First-principles data

rock salt ZrN [Fm-3m, No. 225] ((111) in-plane biaxial strain of +3%, no out-of-plane cell relaxation) was studied in HSEsol, where its calculated energy band gap equals 0.0 eV. In experiments on unstrained ZrN (Fm-3m), the band gap is 0 eV (a metal, no gap). GaSeH [P1, No. 1] was studied in r²SCAN+D3(BJ), where its calculated energy band gap equals 2.4 eV. BeZnSe2 [P3m1] (-3% uniaxial strain along [0001]) was studied in HSE, where its calculated energy band gap equals 3.6 eV. SrTiO3 [P21/m, No. 11] was studied in r²SCAN, where its calculated energy band gap equals 4.5 eV. Measurements on SrTiO3 (perovskite) find a band gap of 3.2 eV (approximate value). Within HISS, scheelite SrWO4 [I41/a, No. 88] is found to have a calculated energy band gap of 6.9 eV. Within GGA-PBEsol, Zn2VN3 [Cmc21] is found to have a calculated energy band gap of 1.2 eV. As measured, Zn2VN3 (alloy, P63mc) has a band gap of 2.15 eV (film, optical transmittance edge). Within HSE, PbCdSTe [R3m] is found to have a calculated energy band gap of 1.2 eV. Zr3AgZn2 [P4/mmm] (-1.6% biaxial strain in the (001) plane) was studied in HSE, where its calculated energy band gap equals 0.0 eV.